Computed values

When K2ScSbTe4 (P2/m) is calculated with PET-OMAD-S+D3(BJ) (machine-learned potential), the bulk modulus B is 35 GPa.
We ran PBEsol on neutral antisite In on the Ru sublattice (next to 4 In, 6 Ru and 4 Zr) in InRu3Zr2 (P4/mmm) (24-atom cell) and found that its DOS near E_F (about ±0.4 eV) is 0.352 states/eV per atom.
We ran r²SCAN+D3(BJ) on HfSTe (P-3m1) (remark: doubtful) and found that its DOS near E_F (about ±0.4 eV) is 0.234 states/eV per atom.
When the (001) marcasite-type NiSe2 surface (7.3 Å film) is calculated with HSE06 (remark: doubtful: it includes the strain energy of another functional's geometry), the surface formation energy is 0.33 J/m2.
We ran HISS on Magnéli phase Ti6O11 and found that its largest single-site spin moment (m_max) is 0.643 μB.
When neutral interstitial Se in Zn5S2SeTe2 (I-4m2) (30-atom cell) is calculated with HSE06, the maximum host-atom displacement is 1.096 angstrom.
When NiHf5Sb3 (P63/mcm) is calculated with r²SCAN, the DOS near E_F (about ±0.4 eV) is 0.589 states/eV per atom.
We ran HSEsol on CaYCu2Ga4 (Amm2) and found that its DOS near E_F (about ±0.2 eV) is 0.225 states/eV per atom.
When the (110) Ti2CO surface (I41/amd) (6.0 Å film) is calculated with r²SCAN, the avg. NN distance r_NN is 1.997 angstrom, the film thickness t from the outermost nuclear positions is 4.528 angstrom and the minimum interatomic distance is 1.974 angstrom.
When the (100) surface of W2RuNi (I4/mmm) (3.8 Å film) is calculated with HSE06, the DOS near E_F (about ±0.2 eV) is 0.750 states/eV per atom.
We ran r²SCAN on the (110) CuPtCo surface (I4mm) (11.3 Å film) and found that its E_vac − E_F is 4.90 eV.
When a neutral Cd vacancy (next to 4 Se) in Cd5Se4Te (I-4) (30-atom cell) is calculated with BEEF-vdW, the calculated largest eigenvalue gap in the neighborhood of the Fermi level is 0.835 eV and the calculated E_LUMO − E_HOMO is 0.000 eV. Experiment gives CdSe0.8Te0.2 (alloy, P63mc) a band gap of 1.56 eV (film, optical absorption).
We ran r²SCAN+rVV10 on the neutral O interstitial in MnLiKCl6 (P312) (27-atom cell) and found that its calculated largest eigenvalue gap in the neighborhood of the Fermi level is 0.807 eV and its calculated E_LUMO − E_HOMO is 0.000 eV.
We ran PBEsol on HfZr3GaSi (C2) and found that its longitudinal wave speed c_L in a polycrystal is 5.414 km/s, its speed of sound (shear waves, polycrystal) is 3.162 km/s and its Θ_D (elastic) is 390.5 K.
We ran TM on the (10-11) AuPd2Si4 surface (R-3m) (10.0 Å film) and found that its DOS near E_F (about ±0.2 eV) is 0.320 states/eV per atom.
We ran HSE06+D3 on 16H polytype of CdI2 (P63mc) and found that its calculated lowest direct band-gap energy E_dir is 3.440 eV. Experiment gives CdI2 (4-layer polytype, P-3m1) a smallest direct gap of 3.6 eV (film, 150 nm, 295 K, optical absorption).
When Ba2N2Cl (C2/c) is calculated with PET-MAD-S 1.6 (machine-learned potential), the bulk modulus B is 38 GPa.
We ran BEEF-vdW on Br incorporated on the Ga sublattice (3-fold site) in Ga3Fe (P42/mnm) (1 in 24) (remark: doubtful: the moment doesn't fit the electron count, so bands are partly filled on this k-mesh) and found that its cell spin magnetic moment is 1.473 μB and its largest single-site spin moment (m_max) is 0.734 μB.
When a neutral In vacancy (site 5 of 5) in GaIn5As3Sb3 (P3m1) (36-atom cell, from the pure elements) is calculated with rev-vdW-DF2 (remark: doubtful: it includes the strain energy of another functional's geometry), the ΔE_f is 1.55 eV.
When NaIBr3 (P-1) is calculated with PET-OMat-S (machine-learned potential), the mean atomic volume is 37.9 Å3/atom.
We ran HSE06 on SnHf3Zn4O12 (P-1) (remark: doubtful: it includes the strain energy of another functional's geometry) and found that its excess enthalpy over a mechanical mixture of Pnma ZnHfO3 and Pnma ZnSnO3 is -0.480 meV atom⁻¹.
When a neutral Rb vacancy in Cu2K3RbAs2 (Pm) (32-atom cell) is calculated with r²SCAN+D4 (remark: doubtful: the moment doesn't fit the electron count, so bands are partly filled on this k-mesh), the cell spin magnetic moment is 0.500 μB and the largest single-site spin moment (m_max) is 0.055 μB.
We ran LDA on neutral antisite In on the La sublattice (next to 2 In and 10 La) in InLa7 (Fm-3m) (32-atom cell, La-rich) (remark: doubtful: it includes the strain energy of another functional's geometry) and found that its ΔE_f is 0.81 eV.
We ran HSE12+SOC on the (010) laurionite-type SrHOI surface (8.4 Å film) and found that its calculated VBM–CBM gap is 4.62 eV.